Q: What does r2SCAN+rVV10 give for litharge (PbO)?
A: The lattice constant a is 3.978 Å, the lattice constant c is 5.012 Å, the density is 9.345 g/cm³, the mean distance to the nearest neighbour is 2.315 Å, the shortest distance from O to its first shell of neighbours is 2.315 Å and the longest distance from O to its first shell of neighbours is 2.315 Å.
Experimentally, it has a = 3.96, c = 5 Å (red, PH4I type (B10)) and a density of 9.14 g/cm³ (litharge, printed as specific gravity).

Q: What does PET-OMat-S (machine-learned potential) give for Cu3Co2PtNi2 (space group Fmmm)?
A: The energy of formation is 0.06 eV/atom.

Task: estimate the WC result for Cs3H2F (space group Cmmm).
Answer: volume 28.5 Å³/atom

Q: What does DFT-HSE06 give for ZrOsCoGa (space group F-43m) (remark: doubtful)?
A: The calculated band gap is 0.59 eV.

Q: What does r2SCAN+D3(BJ) give for TiNb3S4Se4 (space group P3m1) (remark: doubtful)?
A: The net moment is 0.21 μB/atom.

Task: estimate the DFT-PBEsol result for Sr2HfZrSb4 (space group P2/m) (lattice parameters set to Ca2HfZrSb4 values).
Answer: density of states within about 0.2 eV of the Fermi level 0.207 states/eV per atom

Q: What does DFT (LDA) give for PbHfN2 (space group P4/nmm)?
A: The hole mass (harmonic mean over directions) is 0.251 m_e.

Q: What does DFT-PBEsol give for fluorite AmO2 ((001)-plane biaxial strain: +0.75%)?
A: The net moment is 1.67 μB/atom.

Q: What does DFT (LDA) give for BaSi2 (space group P4_332)?
A: The volume is 24.3 Å³/atom.
In experiments on BaSi2 (P-3m1), the volume is 25.20 Å³/atom (diffraction).

Q: What does DFT-HSE06 give for MoS3 (space group Pnma) (+1.2% biaxial strain in the (001) plane)?
A: The calculated band gap is 1.51 eV.

Task: estimate the DFT-r2SCAN result for L11 PtCo (space group R-3m).
Answer: density of states within about 0.2 eV of the Fermi level 0.896 states/eV per atom, mean Fermi velocity 4.307 10⁵ m/s, spin polarisation near the Fermi level -63.18 % and largest spin moment on one atom 2.043 μB
In the lab, PtCo (CuAuI type, P4/mmm) shows an ordered moment of 1.6 μB (for Co, atomically ordered).

Q: What does DFT-r2SCAN give for Ag7Cu (space group P4/mmm) ((110)-plane biaxial strain: +1%)?
A: The density of states within about 0.2 eV of the Fermi level is 0.268 states/eV per atom, the energy relative to the unstrained cell is 0.988 meV/atom and the mean in-plane stress, positive in tension is 0.827 GPa.

Q: What does DFT-PBEsol give for Sn4Se5 (space group I4/m) (applied [100]–[001] shear of +1.5%)?
A: The density of states within about 0.2 eV of the Fermi level is 0.497 states/eV per atom, the energy relative to the unstrained cell is 0.186 meV/atom and the shear stress is 0.154 GPa.

Q: What does MACE-MPA-0 (machine-learned potential) give for KInAs (space group C2/m) (lattice parameters set to RbInAs values)?
A: The bulk modulus is 18 GPa.

Q: What does PET-OMat-S (machine-learned potential) give for SnW3S7Te (space group P3m1) (remark: doubtful: it includes the strain energy of another functional's geometry)?
A: The energy of formation is -0.45 eV/atom.

Task: estimate the r2SCAN+D3(BJ) result for C12H24N2S2 (space group P-1) (pressure: 3 GPa).
Answer: longest distance from S to its first shell of neighbours 1.665 Å and change in volume -14.39 %

Q: What does DFT-r2SCAN give for Cu4SiGeS6 (space group P1)?
A: The energy of formation is -0.49 eV/atom.

Task: estimate the MVS result for Sc3CoAg2 (space group Cmmm) ((001)-plane biaxial strain: +2.4%).
Answer: density of states within about 0.4 eV of the Fermi level 0.742 states/eV per atom

Task: estimate the DFT-HSE06 result for Al5PAs3Sb (space group Imm2).
Answer: volume 23.6 Å³/atom

Task: estimate the MACE-MPA-0 (machine-learned potential) result for CsRbLi2Cd2Te4 (space group C222).
Answer: shear modulus (Hill average) 8.40 GPa, Young's modulus (Hill average) 21.44 GPa, Poisson's ratio (Hill average) 0.276, longitudinal speed of sound in a polycrystal 2.433 km/s, transverse speed of sound in a polycrystal 1.354 km/s and elastic Debye temperature 137.2 K

Task: estimate the HSE06+D3 result for Al6Se5S (space group P3m1).
Answer: volume 24.7 Å³/atom

Q: What does LDA+U give for C14H26NiO6 (space group P-1)?
A: The net moment is 0.04 μB/atom.

Q: What does SevenNet-l3i5+D3(BJ) (machine-learned potential) give for Li2Bi2O2SSe (space group P4mm)?
A: The volume is 16.8 Å³/atom.

Task: estimate the PBEsol+DMFT result for Fe4CoSn2 (space group R-3m) (pressure: 12 GPa).
Answer: largest lasting moment of a d shell in the paramagnet 2.119 μB and largest instantaneous moment of a d shell 2.470 μB

Task: estimate the DFT-r2SCAN result for Ag2ZnGa2S5 (space group Cm) (on the lattice of Ag2ZnIn2S5).
Answer: mean distance to the nearest neighbour 2.392 Å and mean distance from the Ga site to its 4 nearest neighbours 2.368 Å

Q: What does r2SCAN+rVV10 give for C34H42N6NiS4 (space group P-1) (at 2 GPa) (remark: doubtful: the cell isn't fully relaxed)?
A: The calculated smallest direct gap is 0.583 eV.

Task: estimate the DFT-r2SCAN result for In4C3 (space group R-3m).
Answer: density of states within about 0.2 eV of the Fermi level 0.026 states/eV per atom, shear modulus (Hill average) 59.65 GPa, Young's modulus (Hill average) 151.1 GPa, elastic constant C11 207.0 GPa, elastic constant C12 91.12 GPa and elastic constant C13 54.82 GPa

Q: What does DFT-PBEsol give for Cs2AgBiBr6 double perovskite (+2.4% biaxial (001) strain at constant perpendicular cell length) (remark: without LO-TO splitting)?
A: The top optical phonon is 162 cm-1.
When unstrained Cs2AgBiBr6 (Fm-3m) is measured, the highest zone-centre phonon is 177.3 cm⁻¹ (single crystal, multi-wavelength Raman spectroscopy).

Task: estimate the DFT-HSE06 result for SrCaTe4 (space group P4/nbm) (uniaxial strain ε = +1.6% along [110]).
Answer: calculated band gap 0.74 eV

Task: estimate the DFT-r2SCAN result for Ba4La4Sb3As (space group Amm2).
Answer: volume 37.5 Å³/atom

Q: What does DFT-HSE06 give for ZnRh7 (space group Fm-3m)?
A: The shear modulus (Hill average) is 140.4 GPa, the Young's modulus (Hill average) is 358.2 GPa, the elastic constant C11 is 404.6 GPa, the elastic constant C12 is 197.1 GPa, the elastic constant C44 is 171.9 GPa and the Poisson's ratio (Hill average) is 0.276.

Task: estimate the PBEsol+SOC result for KLaSSe (space group R3m).
Answer: mean electron mass 0.64 m_e